r2SCAN+rVV10 run on 1T-SiTe2, Te-site Cl, substitution level 1/18 (remark: doubtful: it includes the strain energy of another functional's geometry) finished: substitution energy = -1.35 eV
HSE06 run on RbScTe2 (space group R-3m), (11-20) surface, 8.5 Å slab finished: EA = 2.57 eV
r2SCAN run on Al2CNb3 (space group P4_132), Nb-site In, substitution level 1/12 finished: computed highest occupied to lowest unoccupied eigenvalue gap = 0.000 eV
PBEsol run on TiMn3 (space group P3m1), neutral Mn vacancy (site 4 of 5), 36-atom cell finished: D(E) averaged from about 0.4 eV below to about 0.4 eV above EF = 1.288 states/eV per atom, spin polarisation of the electronic states near the Fermi level = 1.99 %, cell spin magnetic moment = 9.202 μB, maximum local spin moment = 2.813 μB
r2SCAN run on Ag3As2Cs3 (space group R-3m) finished: C33 = 39.65 GPa, C44 = 9.02 GPa, Poisson's ratio νH in the Hill approximation = 0.337, speed of sound (longitudinal, polycrystalline) = 2.418 km s⁻¹, aggregate shear-wave velocity VS = 1.200 km s⁻¹, elastic-constant Debye temperature TD = 124.5 K
optPBE-vdW run on Cl6KLiMn (space group P312), neutral Cl interstitial, 27-atom supercell finished: cell spin magnetic moment = 10 μB, maximum local spin moment = 3.239 μB
rVV10 run on 4H-SnS2 (space group P63mc), Hf substituting for Sn, 25% Hf finished: computed maximum bandgap in the neighbourhood of the Fermi energy = 0.893 eV, computed highest occupied to lowest unoccupied eigenvalue gap = 0.893 eV [measured: undoped SnS2 (4-layer polytype, P63mc): band gap 2.22 eV (optical absorption)]
r2SCAN run on Mg3GaSn4 (space group Pmmm), Si substituting for Ga, 1 in 4 (remark: doubtful: the k-mesh, or the interpolation on it, may be too coarse) finished: cell parameter a = 4.168 Å, lattice parameter b = 4.760 Å, unit cell dimension c = 9.349 Å, average distance from the impurity site to the 12 nearest atoms = 3.179 Å
r2SCAN+SOC run on Al9InSb10 (space group P1), neutral In on the Al site (site 4 of 9), relative to the pure elements, supercell of 40 atoms (remark: doubtful: it includes the strain energy of another functional's geometry) finished: formation energy = 0.10 eV
r2SCAN run on N6NbTa4V (space group P-6), neutral vanadium on the Ta site (site 3 of 3), relative to the pure elements, supercell of 36 atoms finished: formation energy = 0.80 eV
PBEsol run on Cd6LaY (space group P4/mmm) finished: incompressibility = 65 GPa
PBEsol run on Mg2Cd3Se3Te2 (space group R3m) finished: electron effective mass m* = 0.08 m₀
PBEsol run on NaLi2BiBr6 (space group R3), neutral Na vacancy, 40-atom cell finished: computed maximum bandgap in the neighbourhood of the Fermi energy = 3.182 eV, computed highest occupied to lowest unoccupied eigenvalue gap = 0.000 eV
HSE12 run on Ni2PtSi3 (space group R3m), (11-20) surface, 5.6 Å slab finished: computed energy band gap = 0.00 eV
SCAN0 run on Al3GaO12Y4 (space group P-1) (remark: doubtful: it includes the strain energy of another functional's geometry) finished: ΔH_mix relative to YGaO3 (Pnma) and YAlO3 (Pnma) = 4.900 meV atom⁻¹
SCAN+rVV10 run on Ag3BiCsRb2Sb (space group R3m) finished: E_form = -0.36 eV/atom
r2SCAN run on Ca3Ge2In3Pd (space group P-62m), (10-10) surface, 6.3 Å slab finished: D(E) averaged from about 0.2 eV below to about 0.2 eV above EF = 0.824 states/eV per atom
PBEsol run on Rb2S4Zn3 (space group Ibam), S-site Te, substitution level 1/16 finished: substitution energy = 1.04 eV
HSE06 run on F6OsRb2 (space group P-3m1), neutral Rb-site vacancy, 27-atom supercell finished: cell spin magnetic moment = 7 μB, D(E) averaged from about 0.4 eV below to about 0.4 eV above EF = 0.158 states/eV per atom, spin polarisation of the electronic states near the Fermi level = -100 %
PET-OMat-S (machine-learned potential) run on AlCu2Ni (space group P4/mmm), Al-site Ge, substitution level 1/8 finished: substitution energy = 0.86 eV
LDA run on RbS2Sc (space group R-3m), (11-20) surface, 11.4 Å slab finished: EA = 2.89 eV
SCAN+rVV10 run on Mg5Sn2 (space group C2/c), neutral Mg on the Sn site, 28-atom supercell finished: D(E) averaged from about 0.4 eV below to about 0.4 eV above EF = 0.347 states/eV per atom
HSE06 run on Cd2SSe (space group I41/amd), (110) surface, 5.9 Å film finished: computed energy band gap = 0.00 eV
OFR2 run on modified-fluorite O2Ru, Ru-site Ni, substitution level 1/16 (remark: doubtful: it includes the strain energy of another functional's geometry) finished: substitution energy = 0.94 eV